- HgTeSe2 (space group C2/m), sheet, 3 layers: MVS computed minimum vertical band gap 1.271 eV
- Ba3NiN2O (space group P4/mmm): PBEsol+U largest local spin magnetic moment μ<sub>spin</sub> 1.186 μ_B
- Re<sub>4</sub>YSi<sub>2</sub> (001) (space group P4<sub>2</sub>/mnm), 10.3 Å film: r2SCAN+D3(BJ) WF 4.58 eV
- Cu<sub>4</sub>Y<sub>3</sub>Si<sub>2</sub>Ge<sub>2</sub> (space group Cm): r2SCAN meta-GGA mass density 6.369 g/cm³, average nearest-neighbour interatomic distance 2.591 Å, a 15.26 Å, length of lattice vector b 4.158 Å, lattice parameter c 6.577 Å, β (conventional cell) 115.5 °
- Al<sub>7</sub>Zn<sub>4</sub>Y<sub>3</sub> (space group C2/m), Mg incorporated on the Zn sublattice (Mg<sub>Zn</sub>) (9-fold site), 1 in 12: HSE06 hybrid DFT substitution energy 0.70 eV
- BaV2P4O14 (space group P-1), Sn substituting for V, 1 in 4: DFT (PBEsol) computed widest band gap in the vicinity of the Fermi level 3.162 eV, computed HOMO-LUMO energy gap ΔE<sub>HL</sub> 0.000 eV
- CdO (space group Fm-3m): rSCAN (remark: doubtful: the average over energy may be far from the value at the Fermi level itself, and can even change the other way) DOS within ~0.4 eV of E<sub>F</sub> 0.235 states/eV per atom
- Cd<sub>2</sub>P<sub>3</sub>I (space group C2/c): PET-OMat-S+D3(BJ) (machine-learned potential) cell volume per atom 23.4 Å^3/atom; vs experiment: Cd2P3I (Cc): volume = 23.74 Å³/atom (diffraction)